First-principles data

## eulytine (bismuth orthosilicate)
BEEF-vdW results
volume: 15.2 Å³ per atom
expt.: volume = 14.38 Å³/atom (diffraction)